Computed values

WV3Si2Ge2 in Pm (+4.5% shear strain between [010] and [100]) was studied in PET-OMAD-S (machine-learned potential), where its energy relative to the unstrained cell equals 0.421 meV/atom and its shear stress equals 0.251 GPa.

Within PBEsol, GaAlO3 in #161 is found to have a calculated smallest direct gap of 3.973 eV. Experiment gives GaAlO3 (alloy, R-3c) a band gap of 6.45 eV (film, XPS energy-loss onset).